Simulation summary

## α-Sr3(PO4)2 (R-3m), interstitial Au
the study of a defect (r²SCAN, against HSE06's band edges) results
defect's formation energy in mid-gap, under the growth that favours it: 5.80 eV
mid-gap cost of interstitial Au from its element: 5.80 eV

## monoclinic Be$_{2}$CdMgS$_{4}$ (Pc), carriers: electrons
HSE06 with spin-orbit coupling where it matters, at 300 K results
density-of-states mass of the electrons in HSE06: 0.33 mₑ

## Sr2ZnTiO5 (Ima2)
HSE06 hybrid DFT results
calculated least direct gap: 3.37 eV

## hexagonal PtSrO$_{3}$ (P6$_{3}$cm)
r2SCAN meta-GGA results
volume: 14 Å³/atom

## orthorhombic LaSbO$_{3}$ (Pnma)
PBE0 results
calculated band gap: 4.1 eV

## triclinic In$_{8}$Sc$_{5}$Rb$_{5}$O$_{21}$ (P1)
r²SCANh results
calculated least direct gap: 3.23 eV
calculated band gap with spin-orbit coupling: 2.90 eV
density: 5.31 g/cm³
energy above competing phases: 52 meV/atom

## rhombohedral Zn$_{3}$B$_{2}$O$_{6}$ (R3c)
r2SCAN meta-GGA results
volume: 10 Å³/atom
observed: Zn3B2O6 (Cc): volume = 11.16 Å³/atom (diffraction)

## RbCu3Se2 (P-3m1)
HSE06 hybrid DFT results
calculated band gap: 2.4 eV